Simulation summary

tetragonal Ni3Cu (space group I4/mmm, No. 139), -3% uniaxial strain parallel to [110]
functional: PBE
mean ε_trans: 0.881 %

orthorhombic YNi2Ge (space group Pnma, No. 62)
functional: PBE
average volume per atom: 15.9 Å³ per atom

tetragonal Pb2SSe (space group P4/nmm, No. 129), under biaxial strain of -1.5% in the (001) plane
functional: WC
remark: doubtful: the result may owe much to the strain of another method's geometry
computed band-gap energy: 0.18 eV
observed: unstrained PbS0.5Se0.5 (alloy, Fm-3m): band gap = 0.33 eV (300 K)

hexagonal KSrCO3F (space group P-6m2, No. 187), -0.75% uniaxial strain parallel to [0001]
functional: r2SCAN
remark: without LO-TO splitting
highest optical phonon frequency at Γ: 1441 cm⁻¹

cubic KNbCl6 (space group F-43m, No. 216), biaxially strained by +2.4% in the (001) plane, cell otherwise fixed
functional: PBE+D3(BJ)
lowest Γ-point phonon frequency excluding acoustic modes (imaginary reported as negative): -29.92 cm⁻¹

trigonal NbCo2 (space group P-3m1, No. 164), fixed VCo2 cell
functional: PBE
magnetic moment per atom: 0.73 Bohr magnetons per atom

orthorhombic LuVIn (space group Fmm2, No. 42)
functional: SCAN
remark: doubtful: it includes the strain energy of another functional's geometry
E_form: -0.20 eV per atom

monoclinic YScAlInN4 (space group Cm, No. 8), -1.2% uniaxial strain parallel to [001]
functional: r2SCAN
first-shell Al bond distance (max.): 2.150 Å
mean ε_trans: 0.262 %

CoCrO4, 2D sheet
functional: PBEsol
avg. NN distance r_NN: 1.870 Å
thickness d from the bottommost to the topmost atom: 1.924 Å
lattice parameter a: 2.808 Å
lattice parameter b: 4.844 Å
⟨d⟩ from the Co site to its 6 NNs: 1.868 Å

cubic KHgI3 (space group Pm-3m, No. 221)
functional: PBEsol
average volume per atom: 40.9 Å³ per atom
observed: KHgI3 (Pna21): volume = 46.80 Å³/atom (diffraction)

WMoAl10 (space group P312)
functional: MACE-MPA-0 (machine-learned potential)
remark: without LO-TO splitting
highest optical phonon frequency at Γ: 325 cm⁻¹

Mg2SiGeO6 (space group R3)
functional: MACE-MPA-0 (machine-learned potential)
lowest Γ-point phonon frequency excluding acoustic modes (imaginary reported as negative): 202.1 cm⁻¹

rhombohedral HgIn (space group R-3m, No. 166), under biaxial strain of -1.5% in the (0001) plane
functional: PBEsol
DOS near E_F (about ±0.2 eV): 0.442 states/eV per atom
⟨v_F⟩: 12.10 10⁵ m/s

monoclinic TaMoO4 (space group P21/c, No. 14)
functional: PBE
remark: doubtful: it includes the strain energy of another functional's geometry
E_form: -2.09 eV per atom

orthorhombic ZrAg5Sn2 (space group Pmm2, No. 25)
functional: PET-OMAD-S (machine-learned potential)
remark: doubtful: it relaxed to a cell whose proportions differ from the given one's by over 8%
lowest Γ-point phonon frequency excluding acoustic modes (imaginary reported as negative): 58.59 cm⁻¹

brucite MgH2O2, under +2.25% shear between [0001] and [1-100]
functional: HSE06@PBE
computed direct gap E_g,dir: 6.344 eV

rhombohedral CdZn3SSe3 (space group R3m, No. 160), -2% uniaxial strain parallel to [1-100]
functional: r2SCAN
hole effective mass (harmonic mean over directions): 0.328 m_e
strain energy per atom: 2.097 meV per atom
tension-positive uniaxial stress: -1.394 GPa

Ge3SiO8 (space group C2), -1.6% biaxial strain in the (010) plane
functional: PET-MAD-S 1.6+D3(BJ) (machine-learned potential)
average volume per atom: 13.7 Å³ per atom

orthorhombic YAlPb (space group Cmcm, No. 63)
functional: PBEsol
calculated density: 7.433 g/cm³
avg. NN distance r_NN: 3.014 Å
lattice parameter a: 4.217 Å
lattice parameter b: 11.24 Å
lattice constant c: 6.093 Å
⟨d⟩ from the Pb site to its 9 NNs: 3.074 Å

trigonal W2NbCN2 (space group P3m1, No. 156)
functional: optB88-vdW
DOS near E_F (about ±0.2 eV): 0.340 states/eV per atom

orthorhombic GaB3N3As (space group Pmm2, No. 25)
functional: HSE06@PBE
computed direct gap E_g,dir: 1.798 eV

orthorhombic Cd8SSeTe6 (space group Pmm2, No. 25), under biaxial strain of +1% in the (100) plane
functional: Stillinger-Weber (force field)
average volume per atom: 32.3 Å³ per atom

rhombohedral LaGaAl2O6 (space group R3, No. 146)
functional: PBE
Θ_D (elastic): 572.2 K

Sn6PbSi3 (space group Cm), -3% uniaxial strain along [100]
functional: SevenNet-l3i5 (machine-learned potential)
average volume per atom: 31.3 Å³ per atom

C15 KBi2
functional: PBEsol
remark: doubtful
DOS near E_F (about ±0.2 eV): 0.614 states/eV per atom

tetragonal Sr2RuSnO6 (space group I4/m, No. 87), under biaxial strain of +0.8% in the (001) plane
functional: PBEsol
DOS near E_F (about ±0.2 eV): 0.475 states/eV per atom
electron spin polarization in an energy window around E_F: -99.52 %
maximum local spin moment: 1.380 μ_B
strain energy per atom: 1.097 meV per atom
mean in-plane normal stress in the tension-positive convention: 2.137 GPa

K2TaNbO6 (space group R3m)
functional: MACE-MPA-0 (machine-learned potential)
average volume per atom: 13.4 Å³ per atom

cubic Mg3Hg (space group Pm-3m, No. 221)
functional: PBEsol
average volume per atom: 20.6 Å³ per atom
observed: Mg3Hg (R32): volume = 21.68 Å³/atom (diffraction)

orthorhombic Hf3GeO8 (space group Immm, No. 71)
functional: PBEsol
average volume per atom: 11.6 Å³ per atom

tetragonal Sr2ZrTiO6 (space group I4/m, No. 87), -1% uniaxial strain parallel to [001]
functional: r2SCAN
strain energy per atom: 1.196 meV per atom
tension-positive uniaxial stress: -3.014 GPa

Cs2NaInCl6 (space group Fm-3m), +1.6% biaxial strain in the (001) plane
functional: PBEsol
total (electronic + ionic) dielectric constant: 9.6

HfTiS2Se2, 2D sheet, +1.5% uniaxial strain along the shortest lattice vector, other dimensions fixed
functional: r2SCAN
CBM depth below vacuum: 5.45 eV